First-principles data

DFT-r2SCAN run on Zn3AgCu2Sr3 (#190) finished: theoretical E_gap = 0.0 eV
DFT (LDA) run on NiSiP2 (P3m1), (11-20) surface, 3.4 Å film (remark: doubtful: it includes the strain energy of another functional's geometry) finished: surface energy σ = 1.1 J/m²
DFT-HSE06 run on NiCuAl4 (P-3m1), neutral Cu vacancy, 24-atom cell, from the pure elements (remark: doubtful: it includes the strain energy of another functional's geometry) finished: formation enthalpy = 1.0 eV
DFT-r2SCAN run on RhIrLaSb2 (#129), neutral point defect V_Sb (4-fold site), 30-atom simulation cell finished: electronic density of states near the Fermi level (within about 0.4 eV) = 0.637 states/eV per atom
MVS run on In5P2As3 (#119) finished: theoretical E_gap = 1.5 eV; vs measured: In5P2As3 (alloy, F-43m): band gap 0.79 eV (film, 77 K, photoluminescence)
HISS run on antifluorite Li2O, (311) surface plane, 5.5 Å thin film finished: theoretical min. direct gap = 4.164 eV
r²SCAN+SOC run on ZnZr2N (#63), (001) surface plane, 6.6 Å thin film (remark: doubtful: it includes the strain energy of another functional's geometry) finished: surface energy σ = 1.7 J/m²
DFT-r2SCAN run on MoWSi2 (#99), (110) surface plane, 13.4 Å thin film finished: electron work function = 4.5 eV
r²SCAN+D3(BJ) run on ordered chalcopyrite SnZnP2, point defect Sc_Zn, on 1 of 10 sublattice sites finished: theoretical widest band gap in the vicinity of the Fermi level = 1.419 eV, theoretical HOMO-LUMO gap = 0.000 eV; vs measured: undoped SnZnP2 (I-42d): band gap 1.66 eV
PBEsol+DMFT run on Mg2RhCoSb2 (C2/c), Ir substituting for Rh, 1 in 4 finished: largest long-lived d-shell local moment in the paramagnetic state = 0.609 μ_B, instantaneous d-shell moment (maximum over sites) = 1.424 μ_B
optB88-vdW run on Bi3Hg4K (#123) finished: electronic density of states near the Fermi level (within about 0.4 eV) = 0.399 states/eV per atom
DFT-r2SCAN run on MnIr4 (I4/m), (001) surface, 5.7 Å film (remark: not the ground state) finished: ⟨dNN⟩ = 2.630 Å, film thickness measured between the outermost atomic centers = 4.018 Å, shortest nearest-neighbor distance = 2.603 Å
DFT-PBEsol run on SnGe2 (#63) finished: theoretical E_gap = 0.0 eV
DFT-HSE06 run on GaZn2CuY4 (#166), (11-20) surface plane, 4.9 Å thin film finished: theoretical E_gap = 0.0 eV
DFT-r2SCAN run on AgCoHf4 (#123) (remark: doubtful) finished: single-crystal elastic constant C44 = 77.22 GPa, ν_VRH = 0.286, polycrystalline longitudinal sound velocity = 4.030 km/s, transverse elastic wave velocity in the polycrystal = 2.205 km/s, elastic Debye temperature θD = 273.7 K
DFT-PBEsol run on TaY4N5 (#79) finished: single-crystal elastic constant C33 = 269.7 GPa, single-crystal elastic constant C44 = 122.8 GPa, ν_VRH = 0.193, polycrystalline longitudinal sound velocity = 6.786 km/s, transverse elastic wave velocity in the polycrystal = 4.184 km/s, elastic Debye temperature θD = 579.5 K